Computed values

formula & symmetry & case & experiment & method & result \\
\hline
NaPbMgInSe3S & C2/m & - & - & a learned potential, harmonic, on a structure that the potential relaxed and DFT didn't & minimum optical mode frequency at Γ from a machine-learning force field (MLFF, imaginary modes negative) -12 cm⁻¹; highest Γ-point phonon frequency without LO-TO splitting (machine-learning potential) 257 cm⁻¹; lowest cell-doubling zone-boundary phonon frequency (MLIP, imaginary modes shown as negative) -39 cm⁻¹; largest imaginary phonon frequency from a machine-learning potential (given as negative, 0 if none) -39 cm⁻¹; highest phonon frequency from a machine-learned interatomic potential 293 cm⁻¹ \\
NaBi3S5 & P-1 & - & - & a learned potential, harmonic, on a structure that the potential relaxed and DFT didn't & minimum optical mode frequency at Γ from a machine-learning force field (MLFF, imaginary modes negative) -37 cm⁻¹; highest Γ-point phonon frequency without LO-TO splitting (machine-learning potential) 270 cm⁻¹; lowest cell-doubling zone-boundary phonon frequency (MLIP, imaginary modes shown as negative) -33 cm⁻¹; largest imaginary phonon frequency from a machine-learning potential (given as negative, 0 if none) -37 cm⁻¹; highest phonon frequency from a machine-learned interatomic potential 281 cm⁻¹ \\
WO2(SeO3) & P21/m & - & - & a learned potential, harmonic, on a structure that the potential relaxed and DFT didn't & minimum optical mode frequency at Γ from a machine-learning force field (MLFF, imaginary modes negative) 51 cm⁻¹; highest Γ-point phonon frequency without LO-TO splitting (machine-learning potential) 1023 cm⁻¹; lowest cell-doubling zone-boundary phonon frequency (MLIP, imaginary modes shown as negative) -61 cm⁻¹; largest imaginary phonon frequency from a machine-learning potential (given as negative, 0 if none) -61 cm⁻¹; highest phonon frequency from a machine-learned interatomic potential 1042 cm⁻¹ \\
Na3Li3Fe3P4O16 & I213 & - & - & a learned potential, harmonic, on a structure that the potential relaxed and DFT didn't & minimum optical mode frequency at Γ from a machine-learning force field (MLFF, imaginary modes negative) 67 cm⁻¹; highest Γ-point phonon frequency without LO-TO splitting (machine-learning potential) 1156 cm⁻¹; lowest cell-doubling zone-boundary phonon frequency (MLIP, imaginary modes shown as negative) 51 cm⁻¹; largest imaginary phonon frequency from a machine-learning potential (given as negative, 0 if none) 0 cm⁻¹; highest phonon frequency from a machine-learned interatomic potential 1156 cm⁻¹; ⟨ω_ph⟩ (ML potential) 439 cm⁻¹ \\
Zn3Ge2 & R-3c & - & - & a learned potential, harmonic, on a structure that the potential relaxed and DFT didn't & minimum optical mode frequency at Γ from a machine-learning force field (MLFF, imaginary modes negative) 50 cm⁻¹; highest Γ-point phonon frequency without LO-TO splitting (machine-learning potential) 212 cm⁻¹; lowest cell-doubling zone-boundary phonon frequency (MLIP, imaginary modes shown as negative) -15 cm⁻¹; largest imaginary phonon frequency from a machine-learning potential (given as negative, 0 if none) -15 cm⁻¹; highest phonon frequency from a machine-learned interatomic potential 212 cm⁻¹ \\
HgGa2Se2 & P-6m2 & element: Hg & - & a learned potential, harmonic, on a structure that the potential relaxed and DFT didn't & minimum optical mode frequency at Γ from a machine-learning force field (MLFF, imaginary modes negative) 18 cm⁻¹; highest Γ-point phonon frequency without LO-TO splitting (machine-learning potential) 313 cm⁻¹; lowest cell-doubling zone-boundary phonon frequency (MLIP, imaginary modes shown as negative) -25 cm⁻¹; largest imaginary phonon frequency from a machine-learning potential (given as negative, 0 if none) -25 cm⁻¹; highest phonon frequency from a machine-learned interatomic potential 313 cm⁻¹ \\
TiSnF6 & C2 & - & - & a learned potential, harmonic, on a structure that the potential relaxed and DFT didn't & minimum optical mode frequency at Γ from a machine-learning force field (MLFF, imaginary modes negative) -25 cm⁻¹; highest Γ-point phonon frequency without LO-TO splitting (machine-learning potential) 643 cm⁻¹; lowest cell-doubling zone-boundary phonon frequency (MLIP, imaginary modes shown as negative) -61 cm⁻¹; largest imaginary phonon frequency from a machine-learning potential (given as negative, 0 if none) -61 cm⁻¹; highest phonon frequency from a machine-learned interatomic potential 740 cm⁻¹ \\
Ta3W2B5 & Cmcm & - & - & a learned potential, harmonic, on a structure that the potential relaxed and DFT didn't & minimum optical mode frequency at Γ from a machine-learning force field (MLFF, imaginary modes negative) 79 cm⁻¹; highest Γ-point phonon frequency without LO-TO splitting (machine-learning potential) 703 cm⁻¹; lowest cell-doubling zone-boundary phonon frequency (MLIP, imaginary modes shown as negative) 40 cm⁻¹; highest phonon frequency from a machine-learned interatomic potential 703 cm⁻¹; edge ratio ν_high/ν_low of the lowest-lying vibrational band gap predicted by an ML potential (1 for a gapless spectrum) 2.02; MLIP zero-point energy E_ZPE 68.7 meV per atom \\
FeTi2P3O12 & R-3c & element: Fe & - & a learned potential, harmonic, on a structure that the potential relaxed and DFT didn't & minimum optical mode frequency at Γ from a machine-learning force field (MLFF, imaginary modes negative) -759 cm⁻¹; highest Γ-point phonon frequency without LO-TO splitting (machine-learning potential) 1086 cm⁻¹; lowest cell-doubling zone-boundary phonon frequency (MLIP, imaginary modes shown as negative) -646 cm⁻¹; largest imaginary phonon frequency from a machine-learning potential (given as negative, 0 if none) -759 cm⁻¹; highest phonon frequency from a machine-learned interatomic potential 1098 cm⁻¹ \\
calcium sulphate & I-42m & - & CaSO4 (Cmcm): highest zone-centre phonon 1160 cm⁻¹ (Raman) & a learned potential, harmonic, on a structure that the potential relaxed and DFT didn't & minimum optical mode frequency at Γ from a machine-learning force field (MLFF, imaginary modes negative) 173 cm⁻¹; highest Γ-point phonon frequency without LO-TO splitting (machine-learning potential) 1129 cm⁻¹; lowest cell-doubling zone-boundary phonon frequency (MLIP, imaginary modes shown as negative) 77 cm⁻¹; largest imaginary phonon frequency from a machine-learning potential (given as negative, 0 if none) 0 cm⁻¹; highest phonon frequency from a machine-learned interatomic potential 1239 cm⁻¹; ⟨ω_ph⟩ (ML potential) 502 cm⁻¹ \\
Ag2NOF7 & P1 & element: O & - & a learned potential, harmonic, on a structure that the potential relaxed and DFT didn't & minimum optical mode frequency at Γ from a machine-learning force field (MLFF, imaginary modes negative) 56 cm⁻¹; highest Γ-point phonon frequency without LO-TO splitting (machine-learning potential) 2356 cm⁻¹; lowest cell-doubling zone-boundary phonon frequency (MLIP, imaginary modes shown as negative) 25 cm⁻¹; largest imaginary phonon frequency from a machine-learning potential (given as negative, 0 if none) 0 cm⁻¹; highest phonon frequency from a machine-learned interatomic potential 2358 cm⁻¹; ⟨ω_ph⟩ (ML potential) 327 cm⁻¹ \\
MoON & I41md & - & - & a learned potential, harmonic, on a structure that the potential relaxed and DFT didn't & minimum optical mode frequency at Γ from a machine-learning force field (MLFF, imaginary modes negative) 148 cm⁻¹; highest Γ-point phonon frequency without LO-TO splitting (machine-learning potential) 725 cm⁻¹; lowest cell-doubling zone-boundary phonon frequency (MLIP, imaginary modes shown as negative) 68 cm⁻¹; largest imaginary phonon frequency from a machine-learning potential (given as negative, 0 if none) 0 cm⁻¹; highest phonon frequency from a machine-learned interatomic potential 770 cm⁻¹; ⟨ω_ph⟩ (ML potential) 394 cm⁻¹ \\